When BaLa2Ag [P4mm] is calculated with optPBE-vdW, the volume is 36.7 Å³ per atom. We ran rVV10 on HfSe₆Te₂Zr₃ [P3m1, trigonal] (-0.75% (0001) biaxial strain) and found that its volume is 27.0 Å³ per atom. When Ga₂PSb [P3m1, trigonal] ([11̄00] axis strained uniaxially by +1%) is calculated with DFT-PBEsol, the volume is 24.3 Å³ per atom. When Ag₂CaLa [Immm, orthorhombic] is calculated with PET-OMAD-S (machine-learned potential), the volume is 25.8 Å³ per atom. We ran DFT-PBEsol on Br₅Cs₂ITi [I4mm, tetragonal] (+0.5% (110) biaxial strain) and found that its volume is 34.9 Å³ per atom. When Pd₅Sn [C2/m, monoclinic] (+1.5% (010) biaxial strain) is calculated with DFT (r2SCAN), the volume is 15.7 Å³ per atom. We ran DFT (r2SCAN) on GaMg₆NTl [F4̄3m, cubic] and found that its volume is 18.4 Å³ per atom. We ran hybrid DFT (HSE06) on Cd₂InLiSe₂Te₂ [Fmm2, orthorhombic] and found that its volume is 30.8 Å³ per atom. When Al₂AuPt₃Y₂ [P3m1, trigonal] is calculated with DFT (LDA), the volume is 18.2 Å³ per atom. We ran N12 on NaCl-type cadmium monosulfide and found that its volume is 19.8 Å³ per atom. Measurements on CdS (F-43m) find a volume of 24.81 Å³/atom (diffraction). We ran vdW-DF3-opt2 on stannite-type CdCu₂GeTe₄ and found that its volume is 28.9 Å³ per atom. We ran rSCAN on Be₂MgS₄Zn [P4̄2m, tetragonal] and found that its volume is 17.5 Å³ per atom. When As₃Cd₃GaIn₂S₃ [Cm, monoclinic] is calculated with MACE-MPA-0 (machine-learned potential), the volume is 27.1 Å³ per atom. When AsTeY [P4/nmm, tetragonal] is calculated with rev-vdW-DF2, the volume is 24.8 Å³ per atom. We ran PET-MAD-S 1.6+D3(BJ) (machine-learned potential) on Cd₅SSe₃Te₂Zn [Cm, monoclinic] and found that its volume is 28.7 Å³ per atom. When scheelite lutetium vanadate is calculated with BEEF-vdW, the volume is 11.8 Å³ per atom. Experimentally, LuVO4 (I41/amd) has a volume of 12.80 Å³/atom (298 K, diffraction). We ran DFT-PBEsol on ScTeY [P4/nmm, tetragonal] and found that its volume is 24.1 Å³ per atom. We ran DFT (r2SCAN) on NbPt2 [Immm] (-0.8% biaxial strain in the (001) plane) and found that its volume is 15.7 Å³ per atom. When unstrained NbPt2 (Immm) is measured, the volume is 15.60 Å³/atom (diffraction). When HgMg₂N₂ [C2/m, monoclinic] is calculated with SevenNet-l3i5 (machine-learned potential), the volume is 15.4 Å³ per atom. We ran DFT (LDA) on Cu₅SeZn [P4/mmm, tetragonal] and found that its volume is 13.0 Å³ per atom. We ran rigid-ion Morse (force field) on CaZrO3 [R3c] and found that its volume is 13.3 Å³ per atom. As measured, CaZrO3 (Pm-3m) has a volume of 12.99 Å³/atom (diffraction). We ran DFT-PBEsol on Y2AgF8 [C2/m] and found that its volume is 14.5 Å³ per atom. When CdCu [P4/mmm, tetragonal] is calculated with DFT (r2SCAN), the volume is 15.7 Å³ per atom. We ran PET-MAD-S 1.6 (machine-learned potential) on CsGaSe₂ [C2/c, monoclinic] and found that its volume is 34.7 Å³ per atom.